NaS2Sc (P-3m1, No. 164)
functional: r2SCAN
cell volume per atom: 20.4 Å³ per atom

Al2In2NSb3 (P3m1, No. 156)
functional: HSEsol
cell volume per atom: 26.2 Å³ per atom

AlCSc2 (P63/mmc, No. 194)
functional: MACE-MPA-0 (machine-learned potential)
cell volume per atom: 17.4 Å³ per atom

CoN (F-43m, No. 216), at 9 GPa
functional: MACE-MPA-0 (machine-learned potential)
cell volume per atom: 9.0 Å³ per atom

GaLi2Mg2O6Tl (C2, No. 5), +1.5% biaxial strain in the (001) plane
functional: MACE-MPA-0 (machine-learned potential)
cell volume per atom: 10.5 Å³ per atom

YNiSb (F-43m)
functional: r2SCAN
cell volume per atom: 21.1 Å³ per atom
lab value: volume 20.96 Å³/atom (diffraction)

Ir2Zn3 (R-3m, No. 166)
functional: vdW-DF-C09
cell volume per atom: 13.5 Å³ per atom

AlAsN2Zr4 (P-6m2, No. 187)
functional: MS-B86bl
cell volume per atom: 16.2 Å³ per atom

AsIn2N (P3m1, No. 156), +1.5% biaxial strain in the (10-10) plane
functional: LDA
cell volume per atom: 21.2 Å³ per atom

AsBaGeRh2 (I4mm, No. 107)
functional: vdW-DF2
cell volume per atom: 23.9 Å³ per atom

Cd2SSe (I41/amd, No. 141), +0.75% biaxial strain in the (001) plane
functional: CHGNet 0.3.0 (machine-learned potential)
cell volume per atom: 22.6 Å³ per atom

Al3AsBPSb2 (Amm2, No. 38)
functional: PBEsol+D3(BJ)-ATM
cell volume per atom: 21.9 Å³ per atom

S2Se3Zn5 (Imm2, No. 44), +1.2% uniaxial strain along [010]
functional: Stillinger-Weber (force field)
cell volume per atom: 21.8 Å³ per atom

CaGaLaMg (F-43m, No. 216)
functional: r2SCAN
cell volume per atom: 27.8 Å³ per atom

Fe3Ge3Hf2Ru3Ti (Imm2, No. 44)
functional: HSE06
cell volume per atom: 13.7 Å³ per atom

CaGa2Si2 (P63/mmc)
functional: PET-OMAD-S (machine-learned potential)
cell volume per atom: 20.4 Å³ per atom

K5P2Rb (P3m1, No. 156), -1.5% biaxial strain in the (0001) plane
functional: LDA
cell volume per atom: 31.9 Å³ per atom

AlGaTe2 (P-6m2, No. 187)
functional: vdW-DF2
cell volume per atom: 34.9 Å³ per atom

SiBr2Cl (C2/m), at 0.5 GPa
functional: BEEF-vdW
cell volume per atom: 34.2 Å³ per atom

Al2GaIn2Sb5 (R3m, No. 160), at 1 GPa
functional: PBEsol
cell volume per atom: 30.6 Å³ per atom

CsKSe (P4/nmm)
functional: r2SCAN
cell volume per atom: 40.1 Å³ per atom

Al2InN4Sc (I-4, No. 82)
functional: r2SCAN
cell volume per atom: 12.5 Å³ per atom

MgPt2Sn (I4/mmm)
functional: r²SCAN+SOC
cell volume per atom: 16.8 Å³ per atom

Ge2Ir (P6/mmm, No. 191)
functional: HISS+SOC
cell volume per atom: 15.7 Å³ per atom